First-principles data

According to r2SCAN meta-GGA, Ge substituting for Tl in Pd2TlSe3 (P-3m1) (1 in 6) (remark: doubtful) has a computed largest eigenvalue gap in the neighborhood of the Fermi level of 0.273 eV.

At the DD-r²SCANH level, Nb substituting for V (site 1 of 2) in BaV2O6 (C222) (1 in 6) shows a computed largest eigenvalue gap in the neighborhood of the Fermi level of 5.820 eV and a computed E_LUMO − E_HOMO of 5.820 eV.

According to GW (G0W0@r²SCAN), YTiSi2O7 (C2) (remark: doubtful) has a computed largest eigenvalue gap in the neighborhood of the Fermi level of 3.431 eV.

According to r²SCAN+D3(BJ)-ATM, boron substituting for silicon in eulytite (Bi4O12Si3) (on 1 of 6 sublattice sites) (remark: doubtful: the moment doesn't fit the electron count, so bands are partly filled on this k-mesh) has a computed largest eigenvalue gap in the neighborhood of the Fermi level of 4.365 eV and a computed E_LUMO − E_HOMO of 0.000 eV. In experiments on undoped Bi4O12Si3 (I-43d), the optical gap is 4.35 eV (single crystal, transmission cut-off wavelength).